We ran r2SCAN on Al_Ga (site 1 of 3) in Zr₃Ga₅ (Cmcm) (1-in-20 replacement) and found that its ΔE_sub is 0.18 eV. We ran HSE06 on As_Se (site 2 of 2) in Ca₅MnSe₆ (C2/m) (1-in-18 replacement) and found that its theoretical largest gap near E_F is 1.508 eV, its theoretical HOMO-LUMO gap is 0.856 eV, its total spin moment m_s of the cell is 14 μB and its highest spin moment of any atom is 4.561 μB. We ran vdW-DF-C09 on Y3PbGeSi2 (P-1) and found that its DOS within ~0.4 eV of E_F is 0.458 states/eV per atom. We ran r2SCAN on Fe_Ir (site 2 of 2) in Ti₆Ir₇Al₁₆ (Fm3̄m) (1-in-7 replacement) and found that its DOS within ~0.4 eV of E_F is 0.507 states/eV per atom, its near-E_F spin polarization is -17.14 %, its total spin moment m_s of the cell is 2.689 μB and its highest spin moment of any atom is 1.856 μB. When YCo9Si2 (I41/amd) is calculated with r2SCAN, the DOS within ~0.4 eV of E_F is 0.949 states/eV per atom, the near-E_F spin polarization is -54.37 % and the highest spin moment of any atom is 1.404 μB. When S_Br (next to 1 Pd) in Cs₂PdHgBr₆ (I4/mmm) (1-in-24 replacement) is calculated with HSE06, the cell length a is 7.988 Å, the c-axis length is 11.48 Å, the average distance from the dopant site to its nearest neighbor is 2.213 Å and the atomic volume change ΔΩ/Ω_0 is -0.162 %. When ordered Ge₀.₇₅Si₀.₂₅O₂ (C2) is calculated with r2SCAN, the cell length a is 7.052 Å, the b-axis lattice constant is 7.040 Å and the c-axis length is 7.021 Å. When SrHgO2 (R-3m) is calculated with r2SCAN, the mean atomic volume is 20.4 A^3/atom. In experiments on SrHgO2 (P3221), the volume is 20.14 Å³/atom (diffraction). We ran optB88-vdW on Nb₂Ru (I4/mmm) (remark: doubtful: it includes the strain energy of another functional's geometry) and found that its enthalpy of formation is -0.17 eV per atom. When the (100) surface of NbW2Mo3 (Cmmm) (9.0 Å film) is calculated with mBEEF, the electron work function is 4.63 eV. We ran r2SCAN on Br_Te (6-fold site) in a sheet of GdTe₃ (1-in-24 replacement) (remark: doubtful) and found that its electron work function is 5.00 eV. We ran r2SCAN on Pt5PdCu4 (P4/mmm) and found that its mean atomic volume is 13.8 A^3/atom. We ran PBEsol on the (10-11) surface of Ru2Pt3 (R-3m) (7.0 Å film) and found that its electron work function is 5.32 eV. When neutral Nᵢ in Ag₄BiSb (F4̄3m) (24-atom supercell) is calculated with HSE06, the DOS within ~0.4 eV of E_F is 0.297 states/eV per atom. We ran N12-SX on the (110) ordered Ba₀.₅Sr₀.₅ surface (I4₁/amd) (10.1 Å thick film) and found that its theoretical bandgap is 0.00 eV. We ran r2SCAN on the (101) surface of Fe5AlSi4 (P4/mmm) (10.8 Å film) (remark: doubtful: it includes the strain energy of another functional's geometry) and found that its surface energy γ is 2.72 J m-2.